Simulation summary

Experiment gives MgCu2 (Fd-3m) a volume of 14.42 Å³/atom (diffraction). vdW-DF3-opt2 gives C15 MgCu₂ a volume per atom of 14.3 Å³/atom. As measured, OsSb2 (Pnnm) has a band gap of 0.2 eV. r2SCANh gives marcasite-type osmium diantimonide (r2SCAN-optimized structure) a calculated band gap of 0.92 eV. In experiments on Re2O7 (P212121), a = 5.448, b = 12.508, c = 15.196 Å (diffraction, on the paper's own axes). HSEsol predicts that perrhenic anhydride [P2₁2₁2₁, no. 19] has a lattice parameter a of 5.422 Å, a lattice parameter b of 12.593 Å and a unit cell dimension c of 15.748 Å. Measurements on Pb3O4 (P42/mbc) find a volume of 18.20 Å³/atom (293 K, diffraction). GGA-PBEsol predicts that Pb3O4 [P42/mbc] has a volume per atom of 18.7 Å³/atom. In experiments on Eu3In2P4 (Pnnm), a = 6.699, b = 16.097, c = 4.271 Å (90 K, diffraction, on the paper's own axes). r2SCANh predicts that Eu₃In₂P₄ [Pnnm, no. 58] has a lattice parameter a of 6.735 Å, a lattice parameter b of 16.067 Å and a unit cell dimension c of 4.276 Å. Experiment gives HfN (Fm-3m) a Debye temperature of 421 K (calorimetric). vdW-DF3-opt2 gives rock-salt hafnium(III) nitride a sound velocity, longitudinal of 6.01 km/s, a transverse speed of sound of 3.41 km/s and a θ_D of 491 K. As measured, CeO2 (Fm-3m) has a highest zone-centre phonon of 462 cm⁻¹ (cubic fluorite, powder, Raman spectroscopy). optB86b-vdW gives fluorite ceric oxide (remark: without LO-TO splitting) a highest phonon wavenumber at q = 0 (without LO–TO splitting) of 430 cm-1. GGA-PBEsol gives Li₂PbGeS₄ [I-42m, no. 121] a volume per atom of 20.3 Å³/atom.